First-principles data

Task: estimate the SCAN result for FeNiB [Fmmm, No. 69].
Answer: net spin moment 0.8 μ_B/atom

Q: What does DFT-PBE give for KScFe2O4 [P4/mmm]?
A: The net spin moment is 0.8 μ_B/atom.

Experiment gives unstrained NiTiO3 (R-3) a saturation moment per atom of 0.446 μB (in a saturating field, 1.5 K, pulsed-field magnetisation).
Task: estimate the DFT-PBE result for LiNbO3-type NiTiO3 ((0001) plane strained biaxially by +2%).
Answer: net spin moment 0.0 μ_B/atom

Q: What does WC give for MnSnSe3 [R3] (+2% uniaxial strain along [0001], other dimensions held)?
A: The net spin moment is 0.7 μ_B/atom.

Q: What does DFT-PBEsol give for MnSe [R-3m, No. 166] ((0001) plane strained biaxially by -0.75%)?
A: The net spin moment is 0.0 μ_B/atom.

Task: estimate the DFT-PBE result for TiCrS3 [R3c, No. 161].
Answer: net spin moment 0.4 μ_B/atom

Task: estimate the PBE+U result for Ag3AuV2O6 [Pc].
Answer: net spin moment 0.2 μ_B/atom

Q: What does PW91 give for Sr2MnFeO6 [P4/mmm, No. 123]?
A: The net spin moment is 0.7 μ_B/atom.